Simulation summary

PBEsol run on hcp Hf (space group P63/mmc) finished: mean density of states in a window of roughly ±0.4 eV centred on EF = 0.922 states/eV per atom
PET-MAD-S 1.6+D3(BJ) (machine-learned potential) run on Pt2Ti2GeSi (space group P-4m2, #115) finished: bulk elastic modulus = 172 GPa
PBE run on WMoO6 (space group P4mm, #99), 1 + 1 superlattice (remark: doubtful: it includes the strain energy of another functional's geometry) finished: heat of formation = -2.03 eV per atom
rev-vdW-DF2 run on MgSiS3, sheet, two layers, parallel, S over Si finished: mean density of states in a window of roughly ±0.2 eV centred on EF = 0.326 states/eV per atom, interlayer binding energy Eb of the two sheets = 0.429 J m⁻²
PBE run on Sn2SiGe (space group P2/c, #13), 2 + 2 superlattice finished: heat of formation = 0.17 eV per atom
PBEsol run on gallium orthophosphate (GaPO4) (space group I-4, #82) finished: electron effective mass m* = 0.56 m_e
PBE run on In2GaAlSb2As2 (space group P-4m2), 4 + 4 superlattice (remark: doubtful: it includes the strain energy of another functional's geometry) finished: heat of formation = -0.19 eV per atom
PBE run on Fe4AlZr (space group F-43m, #216), 1 + 1 superlattice finished: magnetic moment per atom = 0.99 Bohr magnetons per atom
PBE run on ZnHgCdSe3 (space group P3m1, #156) finished: cell volume per atom = 28.2 Å3/atom
SCAN run on PbSnSi2CGe3 (space group Pmm2, #25), 1 + 1 superlattice finished: mean density of states in a window of roughly ±0.4 eV centred on EF = 0.282 states/eV per atom
MACE-MPA-0 (machine-learned potential) run on cubic perovskite lanthanum aluminum oxide finished: cell volume per atom = 11.1 Å3/atom; vs experiment: volume = 11.11 Å³/atom (diffraction)
PBEsol run on GaAlIn2AsSb3 (space group Pm, #6), 2 + 2 superlattice (remark: doubtful: it includes the strain energy of another functional's geometry) finished: heat of formation = -0.12 eV per atom